DFT results

According to GGA-PBEsol, La$_{2}$HfRh$_{4}$Si$_{3}$ [P$\bar{4}$m2] has a calculated bandgap of 0.00 eV. At the HSE level, YScGa2O6 [P-3] shows a calculated minimum direct energy gap of 4.636 eV. At the r²SCAN level, C11b Cr$_{2}$Al (uniaxially strained by +2% along [100], zero transverse strain) shows a D(E) averaged from about 0.2 eV below to about 0.2 eV above E$_{F}$ of 0.792 states/eV per atom, an average electron speed at the Fermi level of 2.961 10⁵ m/s and a uniaxial stress (+ tensile, − compressive) of 6.998 GPa. At the HSE level, Ti$_{7}$Co [Im$\bar{3}$m] shows a calculated bandgap of 0.00 eV. At the SCAN+rVV10 level, AlSe [Fm$\bar{3}$m] (using the InSe cell parameters) shows a calculated bandgap of 0.00 eV. At the HSE06+D3 level, CH$_{7}$P$_{7}$O$_{4}$ [Pc] ((100)-plane biaxial strain: +2%, cell clamped out of plane) shows a calculated bandgap of 1.92 eV. According to rVV10, ZrSnS2Se2 [C2/m] has a D(E) averaged from about 0.2 eV below to about 0.2 eV above E$_{F}$ of 0.226 states/eV per atom, an isotropic shear modulus μ (Hill approximation) of 16.11 GPa, a polycrystalline Young's modulus (Hill) of 41.82 GPa and a Poisson's ratio from the Hill-averaged bulk and shear moduli of 0.298. According to r²SCAN, MoMnRuZn [F$\bar{4}$3m] (using the MoMnFeZn cell parameters) has a calculated bandgap of 0.00 eV. At the SCAN+rVV10 level, Rb$_{2}$NaNF$_{6}$ [Fm$\bar{3}$m] shows an electron effective mass m* of 1.50 m_e. According to r2SCAN+D3(BJ), WTa3Se8 [P-6m2] has a D(E) averaged from about 0.4 eV below to about 0.4 eV above E$_{F}$ of 0.496 states/eV per atom. At the DFT-LDA level, W$_{3}$Sn [Pm$\bar{3}$n] shows a D(E) averaged from about 0.2 eV below to about 0.2 eV above E$_{F}$ of 0.468 states/eV per atom. According to AM05, LaZn$_{2}$GaAl [Imm2] (P = 4 GPa) has a calculated bandgap of 0.00 eV. According to HSE, Ti$_{5}$Ni$_{6}$Al [Immm] has a D(E) averaged from about 0.4 eV below to about 0.4 eV above E$_{F}$ of 0.603 states/eV per atom. At the GGA-PBEsol level, NbNiAs [P-62m] shows a formation enthalpy of -0.56 eV per atom. At the HSE12s level, MgV$_{2}$O$_{4}$ [Cmcm] (spin polarization neglected) (remark: doubtful: it includes the strain energy of another functional's geometry) shows an energy relative to the ferromagnetically initialized configuration of 1831 meV per V atom. At the optB88-vdW level, Ti$_{2}$CuAl [Pmmm] shows a D(E) averaged from about 0.2 eV below to about 0.2 eV above E$_{F}$ of 0.886 states/eV per atom. At the GGA-PBEsol level, CdPtSi [Pnma] shows a D(E) averaged from about 0.4 eV below to about 0.4 eV above E$_{F}$ of 0.320 states/eV per atom. According to SevenNet-l3i5 (machine-learned potential), Ba3Ga4Pb2 [C2/m] (remark: without LO-TO splitting) has a maximum zone-center phonon frequency (no LO-TO splitting) of 156 cm-1. At the HSE level, Mo$_{2}$SbTe$_{3}$ [P$\bar{3}$m1] shows a calculated bandgap of 0.00 eV. According to DFT-LDA, BaCr2O5 [Pmmn] (+1.5% uniaxial strain along [001]) (remark: doubtful: the gap is so narrow that the bands may be crossed or inverted) has a calculated bandgap of 0.10 eV. At the GGA-PBEsol level, Ti5GeSi2 [I4/mcm] shows an atomic volume of 15.1 Å^3/atom. At the MS-B86bl level, tetragonal TaRu shows a calculated bandgap of 0.00 eV. When C6HBr2N3O6 (C2) is measured, a = 10.404, b = 8.095, c = 6.319 Å (296.2 K, X-ray diffraction, on the paper's own axes). At the r2SCAN+D3(BJ) level, C$_{6}$HBr$_{2}$N$_{3}$O$_{6}$ [C2] shows a unit cell dimension a of 10.06 Å, a lattice parameter b of 8.070 Å, a unit-cell parameter c of 6.275 Å, a density ρ of 2.454 g cm⁻³, a mean nearest-neighbour (NN) spacing of 1.323 Å and a lattice parameter β (conventional cell) of 99.97 degrees. At the PBEsol+DMFT level, CoNiCu [P4/nmm] shows a largest screened d-shell local moment in the paramagnetic phase of 0.936 μB, a maximum short-time (τ = 0) d-shell moment of 1.654 μB and a quasiparticle mass enhancement of 2.373.